Simulation summary

Crystal & Space group & Case & Theory & Remark & Result \\
\hline
Mn$_{3}$FeGe$_{2}$ & No. 72 & (0 1 0) face & r2SCAN & - & surface energy 0.98 J m-2 \\
Co$_{8}$(IO$_{3}$)(SO$_{4}$)$_{7}$F & No. 8 & - & r²SCAN+U & - & net spin moment 0.00 μB/atom \\
Ta$_{5}$Si$_{4}$ & No. 14 & - & r2SCAN & - & density ρ 12.07 g/cm³; crystal binding energy relative to isolated atoms 7.00 eV/atom; electronic DOS g(E$_{F}$) 0.534 per eV per atom \\
Mg$_{12}$Pt$_{9}$Zn$_{4}$ & No. 216 & neutral missing platinum atom, Pt-rich conditions & r2SCAN & - & energy of formation 0.38 eV \\
MnIn$_{22}$SiAs$_{8}$Se$_{24}$ & No. 8 & - & r²SCAN+rVV10 & - & modulus of rigidity (G) 17 GPa; elastic modulus (E) 43 GPa \\
LiCu3ZnSi2S7 & Cc & (010) surface, slab: large & the study of adsorption in HSE06 (starting from r²SCAN's structures) & at this coverage & E$_{ads}$(H) from HSE06 -0.18 eV \\
B3 magnesium selenide & - & - & HSE06 & - & net spin moment 0.00 μB/atom \\
CrAlSb$_{2}$ & No. 44 & (0 1 1) face & RPBE & - & H adsorption energy (RPBE) -0.38 eV \\
Sc$_{2}$Se$_{3}$ (scandium sesquiselenide) & No. 70 & tin-on-scandium substitution & the study of a defect in HSE06 (with r²SCAN's lattice and size correction) & - & HSE06 defect acceptor level above the VBM 0.81 eV; HSE06 energy separation between the deepest defect level and the nearest band edge 0.68 eV; Sn donor level below the conduction band minimum (HSE06) 0.79 eV \\
RuSn$_{4}$Te$_{2}$ & No. 164 & (0001) face & PBEsol & - & surface energy 0.10 J m-2 \\
Be2BPN4 & I-42m & - & TASK & - & computed TASK lowest direct band gap minus fundamental band gap 0.00 eV \\
Co$_{3}$Ni$_{4}$Ga$_{5}$ & No. 156 & - & r2SCAN & - & maximum local moment m$_{max}$ 1.30 Bohr magnetons; net magnetization 0.00 T; magnitude of the spin polarization at the Fermi level 0.00 %; energy of the lowest non-ferromagnetic order relative to the ferromagnetic state -11.5 meV per magnetic atom \\
Pt$_{2}$SnSb & No. 59 & - & r2SCAN & - & modulus of rigidity (G) 42 GPa; elastic modulus (E) 114 GPa \\
GdLu$_{2}$Al$_{5}$O$_{12}$ & No. 122 & - & PBEsol ΔSCF, scaled to measurement & - & estimated lowest 4f→5d absorption energy of Ce³⁺ 2.76 eV \\
Ca$_{2}$Pd$_{2}$Sb & No. 71 & (2 1 1) face, sites: 2 & RPA, on RPBE's structures & - & RPA adsorption energy of H -0.62 eV; CO adsorption energy E$_{ads}$ calculated within the random-phase approximation (RPA) -0.64 eV; RPA relative adsorption energy E$_{ad}$(H) − E$_{ad}$(CO) 0.02 eV \\
Ca$_{4}$Pt$_{7}$Ga$_{6}$ & No. 229 & (1 1 1) face & r2SCAN & - & surface energy 1.12 J m-2 \\
CuNiVO$_{4}$ & No. 74 & - & r²SCAN+rVV10 & - & density ρ 5.58 g/cm³; energy relative to competing phases 32 meV atom⁻¹; crystal binding energy relative to isolated atoms 5.38 eV/atom \\
ScMn$_{2}$Co$_{2}$Ni$_{2}$Sb$_{3}$ & No. 119 & - & r2SCAN & - & K$_{0}$ 124 GPa \\
MnFe$_{3}$Si$_{4}$ & No. 146 & - & r2SCAN & - & E$_{f}$ -0.28 eV/atom \\
Mo5OsSi12 & C2/m & compare: mixture & PBEsol & - & GGA-PBEsol atomic volume 13.20 Å³ per atom; PBEsol formation energy -0.535 eV/atom \\
LiNH$_{2}$ (lithamide) & No. 113 & - & G₀W₀@r²SCAN & - & one-shot GW band gap 6.57 eV \\
ZnGa$_{26}$N$_{27}$ & No. 216 & - & r2SCAN & - & modulus of rigidity (G) 100 GPa; elastic modulus (E) 255 GPa \\
Ca3MgTe4 & Cmmm & - & r2SCAN & - & density ρ 4.39 g/cm³; energy relative to competing phases 39 meV atom⁻¹; crystal binding energy relative to isolated atoms 3.80 eV/atom \\
Cu$_{2}$ZnSiTe$_{4}$ & No. 82 & - & HSE06 with spin-orbit coupling & - & E$_{g}$,dir − E$_{g}$ (HSE06+SOC) 0.17 eV; HSE06 band gap reduction due to spin-orbit coupling 0.22 eV \\